| Compound | Space group | Case | Functional | Remark | Theoretical minimum direct energy gap [eV] | experimental value |
|---|---|---|---|---|---|---|
| InGaP2 | P-4m2 | - | WC | - | 0.888 | InGaP2 (alloy, F-43m): band gap = 1.9 eV (295 K) |
| zinc-blende ScN | - | under 4.5 GPa pressure | GGA-PBE | - | 2.419 | ScN (rock-salt, Fm-3m) at ambient pressure: smallest direct gap = 2.1 eV |
| Au2AsPO8 | No. 5 | biaxially strained by +0.5% in the (001) plane | PBEsol+D3 | - | 1.575 | - |
| Ag6GeWS8 | No. 6 | - | GGA-PBEsol | - | 1.102 | - |
| BaMgOS | No. 63 | - | LDA | - | 2.481 | - |
| SrAl2ZrO6 | No. 155 | under 8 GPa pressure | GGA-PBEsol | - | 3.646 | - |
| GeBi2Sb2Te7 | P3m1 | - | HSE06@PBE | doubtful: the step to a band edge, which was taken from another method's bands, may not hold here | 0.467 | - |
| Cd3ZnS3Se | Pm | +2.25% uniaxial strain along [010], other dimensions held | GLLB-SC | - | 2.259 | - |
| GaBP2 | No. 115 | - | GW (G0W0 from LDA) | - | 1.567 | - |
| SiGeO4 | No. 30 | - | HSE | - | 5.415 | - |
| Ga2TeSe | No. 156 | biaxially strained by +1.6% in the (0001) plane | PBE+D3(BJ) | - | 0.180 | GaTe0.5Se0.5 (alloy, monoclinic, C2/m): band gap = 1.8 eV (nanostructure, photoluminescence) |
| Ge3Sn2SiN8 | No. 6 | - | HSE06@PBE | - | 2.831 | - |
| W3MoS8 | No. 187 | biaxially strained by -1.5% in the (0001) plane | LDA | - | 1.687 | Mo0.25W0.75S2 (alloy, P63/mmc): band gap = 2.27 eV (1 layer, 300 K, scanning tunnelling spectroscopy) |
| GaAl3O6 | No. 148 | biaxially strained by -1% in the (0001) plane | HSE06@PBE | - | 6.718 | GaAl3O6 (alloy, R-3c): band gap = 7.88 eV (film, XPS energy-loss onset) |
| Pb2ZrTiO6 | No. 160 | -1% uniaxial deformation along [0001] | GGA-PBEsol | - | 2.654 | - |
| AlN | - | biaxially strained by +1.5% in the (0001) plane | HSE03 | - | 4.969 | unstrained AlN (2H, P63mc): band gap = 6.2 eV (direct) |
| cinnabar-type HgSe | No. 154 | biaxially strained by -0.5% in the (0001) plane | PBE0@PBE | - | 1.701 | unstrained HgSe (F-43m): band gap = 0.0 eV (zero-gap material) |
| Li2HfTeO6 | No. 146 | - | HSE | - | 5.356 | - |
| Cu2GaAlO4 | P-3m1 | - | MS2 | - | 2.347 | - |
| ZrSnO4 | No. 65 | biaxially strained by -3% in the (010) plane | GW (G0W0 from LDA) | - | 4.450 | - |
| Pb5SSe2Te2 | No. 160 | biaxially strained by +2.4% in the (0001) plane | HSE | - | 0.896 | - |
| Ag2TaNbO6 | No. 146 | biaxially strained by +3% in the (0001) plane | GGA-PBEsol | - | 1.979 | - |
| alpha-Bi2SeO5 | - | - | HSE06@PBE | - | 3.973 | - |
| α-quartz GeO2 | No. 154 | under 4.5 GPa pressure | HSE06@PBE | - | 5.428 | GeO2 (hexagonal, quartz type, P3121) at ambient pressure: band gap = 6.6 eV |
| GeSb2Se4 | - | two-dimensional (2D) nanosheet | HSE06@PBE | - | 0.760 | - |
| Pb2MgSe3 | No. 164 | - | GGA-PBE | - | 0.602 | - |
| Cd2HfTiO6 | No. 87 | - | vdW-DF-cx | - | 1.431 | - |
| HgZnSSe | No. 156 | - | HSE06+D3(BJ) | - | 0.838 | - |
| RbAsF6 | R-3 | - | GLLB-SC | - | 8.986 | - |
| Hf3SnO8 | No. 115 | - | HSE06@PBE | - | 4.508 | - |
| Al2TaNbO8 | No. 5 | - | B3LYP | - | 4.731 | - |
| CdAs2O6 | P-31m | on the lattice of MnAs2O6 | GGA-PBE | - | 2.570 | - |